spessartine (Al$_2$Mn$_3$O$_{12}$Si$_3$) was studied in LAK, where its shear modulus (isotropic average) equals 95.8 GPa, its E (polycrystalline average) equals 244 GPa, its ν (polycrystalline) equals 0.271, its C11 equals 308 GPa, its C12 equals 112 GPa and its C13 equals 112 GPa. Measurements on it find a shear modulus of 96.3 GPa (Brillouin scattering), a Poisson's ratio of 0.274 (garnet, 298 K, Hill average from single-crystal constants, resonance), a C11 of 309.5 GPa (spessartite, garnet, single crystal, 298 K, 95 mol% spessartite) and a C12 of 114 GPa (295 K, Brillouin scattering).
cubic Sc2O3 in Ia-3 was studied in optB88-vdW, where its shear modulus (isotropic average) equals 81.9 GPa, its E (polycrystalline average) equals 212 GPa, its ν (polycrystalline) equals 0.297, its C11 equals 273 GPa, its C12 equals 125 GPa and its C13 equals 125 GPa. As measured, it has a shear modulus of 90.52 GPa (sonic resonance), a Young's modulus of 241.24 GPa (ceramic, transparent, low porosity) and a Poisson's ratio of 0.288 (polycrystal, 99.8% dense, ultrasonic pulse-echo).
Within rVV10, tetragonal spinel trimanganese tetroxide is found to have a shear modulus (isotropic average) of 41.5 GPa, an E (polycrystalline average) of 112 GPa, a ν (polycrystalline) of 0.353, a C11 of 237 GPa, a C12 of 91.3 GPa and a C13 of 95.3 GPa.
tetraboron carbide (B$_4$C) in Cm was studied in r²SCAN+rVV10, where its shear modulus (isotropic average) equals 212 GPa, its E (polycrystalline average) equals 494 GPa and its ν (polycrystalline) equals 0.168. Experimentally, B4C (phase not stated) has a Poisson's ratio of 0.17 (ceramic, hot pressed, minor secondary phases, dynamic). Experimentally, B4C (rhombohedral boron carbide, R-3m) has a shear modulus of 195.7 GPa (ceramic, 300 K, resonant ultrasound spectroscopy). Experimentally, B4C (rhombohedral, R-3m) has a Young's modulus of 450 GPa (293 K).
Within OFR2, α-Ti in P63/mmc is found to have a shear modulus (isotropic average) of 56.0 GPa, an E (polycrystalline average) of 146 GPa, a ν (polycrystalline) of 0.300, a C11 of 198 GPa, a C12 of 87.2 GPa and a C13 of 78.4 GPa. In experiments on it, the shear modulus is 44 GPa (hexagonal), the Young's modulus is 107 GPa (α (hcp), 298 K), the Poisson's ratio is 0.34 (>99% pure), the C11 is 162.4 GPa (single crystal), the C12 is 92 GPa (hcp alpha, single crystal, ultrasonic) and the C13 is 67.16 GPa (hcp, single crystal, 298 K).
Within vdW-DF3-opt2, the erbium palladium antimonide ErPdSb in F$\bar{4}$3m is found to have a shear modulus (isotropic average) of 46.8 GPa, an E (polycrystalline average) of 121 GPa, a ν (polycrystalline) of 0.295, a C11 of 154 GPa, a C12 of 70.8 GPa and a C13 of 70.8 GPa. Experiment gives it a Young's modulus of 123 GPa (half-Heusler, polycrystal, spark plasma sintered, PEM).
CsTi3Bi5 in P6/mmm was studied in optB88-vdW, where its shear modulus (isotropic average) equals 16.1 GPa, its E (polycrystalline average) equals 40.7 GPa, its ν (polycrystalline) equals 0.267, its C11 equals 81.8 GPa, its C12 equals 36.0 GPa and its C13 equals 14.6 GPa.
Within LAK, Zr3Al in Pm-3m is found to have a shear modulus (isotropic average) of 51.4 GPa, an E (polycrystalline average) of 130 GPa, a ν (polycrystalline) of 0.265, a C11 of 133 GPa, a C12 of 71.3 GPa and a C13 of 71.3 GPa. When it is measured, the Young's modulus is 135 GPa (L1_2).
Within AM05, antifluorite Mg2Ge in Fm-3m is found to have a shear modulus (isotropic average) of 44.2 GPa, an E (polycrystalline average) of 103 GPa, a ν (polycrystalline) of 0.169, a C11 of 112 GPa, a C12 of 22.0 GPa and a C13 of 22.0 GPa. As measured, it has a shear modulus of 46.8 GPa (Voigt average from measured stiffnesses), a C11 of 117.9 GPa (sound velocities) and a C12 of 23 GPa (sound velocities).
Within PBE+D3, rhombohedral Bi in R-3m is found to have a shear modulus (isotropic average) of 19.0 GPa, an E (polycrystalline average) of 49.0 GPa, a ν (polycrystalline) of 0.293, a C11 of 82.1 GPa, a C12 of 24.9 GPa and a C13 of 28.0 GPa. Measurements on Bi (R-3m) find a shear modulus of 12 GPa, a Young's modulus of 31.7 GPa (298 K), a Poisson's ratio of 0.33 (isotropic), a C11 of 63.7 GPa (trigonal, single crystal, 298 K, adiabatic), a C12 of 24.7 GPa (trigonal, single crystal, 293 K, ultrasonic) and a C13 of 24.7 GPa (single crystal, 295 K).
Within r²SCAN+D4, rock-salt barium sulphide is found to have a shear modulus (isotropic average) of 26.4 GPa, an E (polycrystalline average) of 66.3 GPa, a ν (polycrystalline) of 0.258, a C11 of 102 GPa, a C12 of 17.4 GPa and a C13 of 17.4 GPa.
cubic BaF2 in Fm-3m was studied in revPBE+D3, where its shear modulus (isotropic average) equals 22.9 GPa, its E (polycrystalline average) equals 59.7 GPa, its ν (polycrystalline) equals 0.306, its C11 equals 83.8 GPa, its C12 equals 35.1 GPa and its C13 equals 35.1 GPa. As measured, it has a shear modulus of 25.1 GPa (frankdicksonite, 298 K), a Young's modulus of 65 GPa, a Poisson's ratio of 0.31 (cubic, 293 K, polycrystal average from single-crystal data), a C11 of 89.1 GPa (single crystal, 300 K, adiabatic) and a C12 of 40 GPa (CaF2 type, single crystal, 298 K).